We ran r2SCAN+rVV10 on rescaled PBEsol geometries on AlNi (320) (space group Pm-3m) (unreconstructed, vicinal to (110), lowest-energy edge termination in PBEsol at midway chemical potentials, whose least coordinated atom is Al with 8 neighbours, with 0.5 more Al atoms per period than the crystal and its terraces would have) (remark: not checked against measurements) and found that its work function Φ is 4.6 eV. In the lab, AlNi (CsCl structure (B2), Pm-3m) shows a work function of 4.81 eV ((110) face, photoemission low-energy cutoff). We ran HSE06 on r2SCAN geometries on an O atom (bonded to 2 In, 1 Ga and 1 Zn; 2.76 Å from the defect) at interstitial H (charge +1; as a hydroxyl; nearest metals Zn at 2.2 Å, Zn at 2.6 Å, In at 2.6 Å, In at 2.7 Å and In at 2.8 Å) in amorphous oxide with a metal composition of In:Ga:Zn = 4:2:3 (remark: such values missed their lab check; a learned potential made the glass) and found that its electric quadrupole coupling constant C_Q of the O-17 nucleus is 3.46 MHz. When Ga in place of one Pd atom in the top plane of the Pd(100) surface is calculated with rev-vdW-DF2, the height h of Ga above the top atoms of the bare surface is -0.11 angstrom, the Ga off-centering distance is 0.11 angstrom, the nearest Ga–Pd separation is 2.66 angstrom, the AIM atomic charge q_Ga is 0.57 e and the max. host atom displacement is 0.08 angstrom. When gaseous GaBrI⁺ (cation of: bromoiodogallium) is calculated with ωB97M-V//ωB97X-D3(BJ), the ground-state 2S + 1 value is 1. We ran PBE0-D3(BJ) on r2SCAN+rVV10 geometries on the reaction Si-O + H2O → Si-OH + H-O of one molecule with one Si-O bond in MgSiO3 in the amorphous state (at one 1.6 Å bond picked for a low transition state, with the attacked Si bonded to 4 O, and the leaving O to 1 Si and 3 Mg at angles of 116°, 118° and 139° to the bond) (remark: a learned potential made the glass; the attacked bond doesn't fully break) and found that its calculated gamma-point energy gap of the simulation cell at the TS geometry is 6.11 eV and its calculated zone-centre energy gap of the cell at the product geometry is 6.09 eV. When a pair of neutral Ag and La atoms in vacuum (lowest electronic state found, head-on collision, by centre-of-mass energy) is calculated with scalar-relativistic LDA (remark: not checked against measurements), the closest-approach distance at 1 eV is 2.007 angstrom, the closest-approach distance at 3 eV is 1.901 angstrom, the closest-approach distance at 10 eV is 1.703 angstrom, the closest-approach distance at 30 eV is 1.475 angstrom, the closest-approach distance at 100 eV is 1.208 angstrom and the closest-approach distance at 300 eV is 0.976 angstrom. We ran LAK with a full core hole on r2SCAN geometries on an O atom (neighbours Ga at 1.91 Å (which has 4 O), Ga at 1.94 Å (4 O), Zn at 2.16 Å (4 O), In at 2.31 Å (5 O)) in amorphous oxide with a metal composition of In:Ga:Zn = 2:1:1 (defect-free, quenched sample 1, 1 eV broadening, energy scale calibrated to ZnO's measured peak) (remark: such values missed their lab check; a learned potential made the glass) and found that its O K-edge absorption onset at a cross section of 0.25 Mb is 532.21 eV, its normalized first moment of the O K-edge XAS spectrum over 528–548 eV is 538.39 eV, its position of the 1st of 3 absorption peaks at the O K edge is 534.3 eV, its photon energy of O K-edge absorption peak 2 of 3 is 536.2 eV and its O K-edge absorption peak energy (3rd of 3 peaks) is 537.9 eV. We ran HSE06 on Al incorporated on the In sublattice (Al_{In}) in bixbyite In2O3 (space group Ia-3) (on the In site with 6 O neighbours at a mean 2.19 Å, net spin 1 μB at charge +1 and 0 μB at charge 0, in a metastable form at charge 0) and found that its mass-weighted atomic displacement between the relaxed +1 and 0 charge states is 2.51 amu^½ Å and its peak atomic displacement for the +1/0 charge-state pair is 0.23 angstrom. We ran rev-vdW-DF2//r2SCAN+rVV10 on the reaction 1/2 N2(g) → N(surface) on initially clean Ni(100) after adsorption of 1.0 N atoms per nm² (0.96 nm² cell) (remark: r2SCAN+rVV10 missed its lab check; its electronic state is in doubt) and found that its mean energy of reaction for building up this coverage from zero is -1.09 eV. We ran PBEsol ΔSCF on r2SCAN geometries on Ta on Si's site in zinc-blende SiGe (space group F-43m) (an ordered alloy, charge +1, atom: Ge with 3 Si at 2.46 to 3.11 Å, 1 Ta at 2.64 Å and 1 Ge at 2.75 Å, 1.7 Å from the defect) (remark: such values missed their lab check; one k-point can split like atoms by about 0.3 eV) and found that its Ge 2p core-level shift (CLS) referenced to the ideal bulk crystal is -0.10 eV. We ran ωB97M-V//r2SCAN+rVV10 on the reaction O-H* + SiMe2(tBu)(NMe2) → O-SiMe2(tBu)* + HNMe2 (SiMe2(tBu)(NMe2) = (tert-butyl)(dimethylamino)dimethylsilane) on amorphous Al2O3 with 7.2 OH per nm² (1.11 nm² cell) (remark: not checked against measurements; one patch of a glass that a learned potential made; the slab has a lower form) and found that its ΔE_r for forming the adsorbed products from the non-interacting reactants is -1.49 eV, its reaction energy from the separated reactants to the separated products is -1.07 eV and its energy of desorption of the volatile product is 0.41 eV. When the perfect 0° (screw) dislocation in Ge (space group Fd-3m) (Burgers vector 1/2⟨110⟩, line along ⟨110⟩, core structure: glide set, reconstructed with a double period, dipole array with cores 20 Å apart) is calculated with dielectric-dependent r2SCAN hybrid on r2SCAN geometries (remark: the same calculation in r2SCAN missed its lab check; an electronic state is unsure; the lowest core is split in two, so its energy depends on the cell), the excess core energy per unit length over the most stable r2SCAN core structure is 0.063 eV/Å. When F⁻ production by DEA to gas-phase WFCl5 with WCl5 as the neutral fragment is calculated with PBE0-D3(BJ)//ωB97X-D3(BJ) (remark: not checked against measurements), the thermochemical threshold at 0 K is 0.50 eV. When SiHCH3(ads) → SiCH3(ads) + H(ads) on NiSi(111) with mixed Ni/Si termination is calculated with rev-vdW-DF2 (remark: the surface itself rearranges; the saddle is mainly another motion than the bond's breaking), the TS Si···H distance (bond cleavage) is 1.85 angstrom, the rigid-slab imaginary frequency at the first-order saddle point, given as a positive number is 152 cm^-1, the total net Bader charge of the adsorbed species in the TS geometry is 0.21 e and the ΔE_ZPE‡ for the forward reaction is -0.05 eV. We ran optB88-vdW//r2SCAN+rVV10 on tricarbonyl(trimethylenemethane)ruthenium adsorbed on a full inhibitor layer of butylphosphonic acid (bound by BuPO3H2 + OH* → PC4H10O3* + H2O; 3.3 per nm²) on amorphous HfO2 surface bearing 6.7 OH groups per nm² (1.19 nm² cell) (remark: not checked against measurements; one patch of a glass that a learned potential made) and found that its adsorption energy of the intact molecule, negative when bound is -0.77 eV. When a N interstitial (N_{i}) in beta-Ga2O3 (space group C2/m) (charge +1, spin 1, about Cs symmetry, nucleus: Ga with 4 O at 1.83 to 1.86 Å, 3.08 Å from the atom with the most spin) is calculated with PBEsol on HSE06 geometries (remark: the sign means little, as η is near 1), the ⁶⁹Ga quadrupole coupling constant is -15.7 MHz.